DFT results

V2SiGe in Pmc21, #26; r2SCAN meta-GGA (remark: doubtful); heat of formation -0.27 eV/atom
V2CuAl2Ga in I4/mmm; DFT (PBEsol); heat of formation -0.20 eV/atom
Y-Hf compound Y4Hf3 in I4/mmm, #139; r2SCAN meta-GGA; heat of formation 0.15 eV/atom
zirconium ruthenium iron silicide ZrRuFeSi in F-43m, #216; WC (remark: doubtful: it includes the strain energy of another functional's geometry); heat of formation -0.58 eV/atom
Zr2WGe6 in C222; TM (remark: doubtful: the cell isn't fully relaxed); heat of formation -0.50 eV/atom
AlInS2 in R-3m; HSE06 hybrid DFT (remark: doubtful: it includes the strain energy of another functional's geometry); heat of formation -0.79 eV/atom
W-Au compound W3Au in Pm-3n, #223; r2SCAN+rVV10; heat of formation 0.37 eV/atom
C22H12S4 in P-1, #2; HSE06+D3(BJ) (remark: doubtful: it includes the strain energy of another functional's geometry); heat of formation 0.04 eV/atom
C4H9PO4S in Pc; rVV10; heat of formation -0.52 eV/atom
Cd3HgS2Se2 in R3m, #160; r2SCAN meta-GGA; heat of formation -0.62 eV/atom
Cu2ZnSnSe3Te in Cm, #8; DFT (PBEsol); heat of formation -0.31 eV/atom
Pt-Al compound Pt3Al in I4/mmm, #139; DFT (PBEsol); heat of formation -0.58 eV/atom; vs experimental value: Pt3Al (P4/mbm): formation enthalpy = -280 kJ/mol (quoted from the de Boer 1988 and Pretorius 1991 compilations)
zirconium aluminum carbide Zr5Al2C3 in R-3m, #166; MS1 (remark: doubtful: it includes the strain energy of another functional's geometry); heat of formation -0.78 eV/atom
NbSe2 in P63/mmc; r2SCAN-L (remark: doubtful: it includes the strain energy of another functional's geometry); heat of formation -0.92 eV/atom
Co2AgGe4 in R-3m; DFT (PBEsol); heat of formation -0.12 eV/atom
tetragonal perovskite SrRuO3 in I4/mcm, #140; HSE06 hybrid DFT; heat of formation -1.85 eV/atom
strontium nickel phosphide Sr4Ni3P in Pmm2, #25; r2SCAN+rVV10; heat of formation -0.32 eV/atom
Na2BeGeAs2 in P3m1, #156; r2SCAN meta-GGA; heat of formation -0.44 eV/atom
BaSiO3 in R-3m, #166; DFT-LDA; heat of formation -3.23 eV/atom; vs experimental value: BaSiO3 (amorphous): formation enthalpy = -376 kcal/mol (298 K, glassy)
Ni-Ag-Cu-Au compound Ni3AgCu2Au2 in R3m, #160; MACE-MPA-0 (machine-learned potential); heat of formation 0.12 eV/atom
Cu-Pd-Ti compound CuPdTi2 in Pm, #6; DFT (PBEsol); heat of formation -0.32 eV/atom
MoNb2WSe8 in Pmm2; HSE06+D3(BJ); heat of formation -0.82 eV/atom
calcium lanthanum gallium germanide CaLaGaGe in Amm2, #38; HSE06 hybrid DFT; heat of formation -0.76 eV/atom
magnesium tin fluoride MgSnF6 in Fm-3m, #225; r2SCAN meta-GGA; heat of formation -3.17 eV/atom
Co2Cu2In2BiSb in P1, #1, P1 ordering, 67% unlike pairs; r2SCAN meta-GGA; heat of formation 0.20 eV/atom
Pt-Cu compound PtCu in Cmmm, #65; DFT-LDA (remark: doubtful: it includes the strain energy of another functional's geometry); heat of formation -0.08 eV/atom
tungsten molybdenum selenide WMoSe4 in Cmm2, #35; rev-vdW-DF2; heat of formation -0.61 eV/atom
Y2TiMoCSi2 in P1; HSE06 hybrid DFT (remark: doubtful: it includes the strain energy of another functional's geometry); heat of formation -0.72 eV/atom
Ti-Cr-Co compound TiCr2Co9 in P4/mmm, #123; r2SCAN meta-GGA (remark: doubtful: a missing or small moment may come from starting with too little spin, or none); heat of formation 0.16 eV/atom
barium copper cadmium sulfide Ba2Cu2Cd2S5 in C2/m, #12; HSE06 hybrid DFT; heat of formation -1.22 eV/atom
lead mercury sulfide PbHg5S6 in P3m1, #156; DFT-LDA (remark: doubtful: it includes the strain energy of another functional's geometry); heat of formation -0.28 eV/atom
zirconium niobium iodide ZrNbI6 in P-31m, #162; DFT-LDA (remark: doubtful: it includes the strain energy of another functional's geometry); heat of formation -1.23 eV/atom